How well do first-principles methods describe Nb4SiTe4 (Pbam)?

Lattice thermal conductivity at 300 K. Calculations give 7.6 W/(m K) with r²SCAN+rVV10. Measurements give 1.1 W/(m K) (thermal conductivity, polycrystal, 295 K, four-contact method).